Simulation summary

Ba2BiTaO6 (R-3), La_Ba, substitution level 1/8; r²SCAN+D3(BJ); calculated max. energy gap near E_F: 1.714 eV; calculated highest occupied to lowest unoccupied eigenvalue gap: 0.781 eV [lab value: Ba2BiTaO6 (R-3): band gap = 3.2 eV (film, 40 nm, optical absorption)]
NaLiTe (Pnma), P_Te, substitution level 1/8; HSE06; calculated max. energy gap near E_F: 2.773 eV; calculated highest occupied to lowest unoccupied eigenvalue gap: 0.000 eV; net spin magnetization integrated over the cell: 0.998 μB; highest spin moment of any atom: 0.288 μB
In2Ga3Al2N7 (Cm), Se_N (next to 3 Al and 1 Ga), substitution level 1/21; optB86b-vdW; calculated max. energy gap near E_F: 1.039 eV; calculated highest occupied to lowest unoccupied eigenvalue gap: 0.000 eV
thortveitite-type In2Ge2O7; DSH; calculated max. energy gap near E_F: 5.481 eV; calculated highest occupied to lowest unoccupied eigenvalue gap: 5.481 eV [lab value: band gap = 4.43 eV]
Sn3S4Se2, P_Se in a sheet, doped with 25% phosphorus; PBEsol (remark: doubtful); calculated max. energy gap near E_F: 0.522 eV
BeAg2SiSe4 (I-4); WC; calculated max. energy gap near E_F: 1.262 eV; calculated highest occupied to lowest unoccupied eigenvalue gap: 1.262 eV
Al4CN2O (I-42m), V_C^0, 40-site supercell; DD-RSH-CAM; calculated max. energy gap near E_F: 2.151 eV; calculated highest occupied to lowest unoccupied eigenvalue gap: 1.426 eV; net spin magnetization integrated over the cell: 2 μB; highest spin moment of any atom: 0.117 μB
Zn7Se2Te5 (Cm), Sb_Te (site 1 of 5), substitution level 1/15; HSE06; calculated max. energy gap near E_F: 1.217 eV; calculated highest occupied to lowest unoccupied eigenvalue gap: 0.000 eV
ZrRuI6 (P31m); LDA; calculated max. energy gap near E_F: 0.921 eV; calculated highest occupied to lowest unoccupied eigenvalue gap: 0.921 eV
rhombohedral LaAlO3, Ta_La, substitution level 1/8; HSE06; calculated max. energy gap near E_F: 3.786 eV; calculated highest occupied to lowest unoccupied eigenvalue gap: 1.407 eV; net spin magnetization integrated over the cell: 2 μB; highest spin moment of any atom: 1.395 μB [lab value: undoped LaAlO3 (R-3c): band gap = 5.6 eV (single crystal, optical measurement)]
Ba2ZnSi2SO6 (P1), dopant pair: middle; DD-r²SCANH; calculated max. energy gap near E_F: 6.286 eV; calculated highest occupied to lowest unoccupied eigenvalue gap: 6.286 eV
Mg3Zn3S4Se2 (P3m1), Al_Zn (site 2 of 3), substitution level 1/12; HSE06; calculated max. energy gap near E_F: 2.626 eV; calculated highest occupied to lowest unoccupied eigenvalue gap: 0.000 eV
GeSi2N4 (P21/m), In_Si (site 1 of 2), substitution level 1/8; DD-PBE0; calculated max. energy gap near E_F: 3.743 eV; net spin magnetization integrated over the cell: 1 μB; highest spin moment of any atom: 0.254 μB
Al8AsSb7 (P3m1); PBEsol; calculated max. energy gap near E_F: 0.264 eV; calculated highest occupied to lowest unoccupied eigenvalue gap: 0.264 eV
21R-SiC, Sb_Si (site 2 of 7), doped with 3.57% antimony; HSE06; calculated max. energy gap near E_F: 2.487 eV; calculated highest occupied to lowest unoccupied eigenvalue gap: 0.000 eV [lab value: undoped SiC (21R, R3m): band gap = 2.86 eV (4.2 K, indirect, exciton gap (exciton binding energy not added))]
BiInMn2O6 (R3); sX-LDA (remark: doubtful); calculated max. energy gap near E_F: 0.580 eV